HSE06 predicts that K₂Pt (Fm3̄m) has a heat of formation of -0.01 eV per atom.

r2SCAN+D3(BJ) predicts that AgAuS (P21/m) (+2% biaxial strain in the (100) plane, other dimensions held) has an average nearest-neighbor distance of 2.403 Å, a min. Ag–1NN distance of 2.516 Å and a maximum distance from Ag to its first-shell neighbors of 2.516 Å.

OFR2 predicts that Zr2AlN (R-3m) (on the lattice of Zr2InN) has a density of states within about 0.2 eV of the Fermi energy of 0.405 states/eV per atom and an average band velocity magnitude at EF of 4.250 10⁵ m/s.

r2SCAN+D4 gives LaZnSi (P6₃/mmc) a density of states within about 0.2 eV of the Fermi energy of 0.632 states/eV per atom.

CHGNet 0.3.0 (machine-learned potential) predicts that CeFeGe₃ (I4mm) (-1% uniaxial strain along [001]) has a mean atomic volume of 18.2 Å³ per atom.

r2SCAN predicts that chalcopyrite MgSiAs₂ (-3% biaxial strain in the (110) plane) (remark: without LO-TO splitting) has a highest optical phonon frequency at Γ of 413 cm⁻¹.

When KLiSe (P4/nmm) at ambient pressure is measured, the volume is 24.62 Å³/atom (diffraction). PET-OMat-S+D3(BJ) (machine-learned potential) gives KLiSe (P4/nmm) (at 3 GPa) a mean atomic volume of 21.3 Å³ per atom.

MACE-MPA-0 (machine-learned potential) predicts that MgHf₂O₅ (Cmcm) has a G_Hill of 63.00 GPa, a VRH-averaged elastic modulus E of 163.3 GPa, a frequency of the highest optical mode at Γ in the computed cell of 682.0 cm⁻¹, a VRH Poisson's ratio of 0.296, a vL (polycrystal) of 5.549 km s⁻¹ and a polycrystalline shear wave velocity of 2.988 km s⁻¹.